{"formula": "Cd2ZnSe3", "sg": "Imm2, No. 44", "xc": "G0W0 with spin-orbit coupling", "calculated bandgap energy [eV]": 1.82, "experiment": "Cd2ZnSe3 (alloy, P63mc): band gap 1.99 eV (295 K, photoluminescence)"}
{"formula": "1:2 ordered perovskite Ba3ZnTa2O9 (10-12)", "xc": "r2SCAN+rVV10", "surface energy σ [J m-2]": 1.38}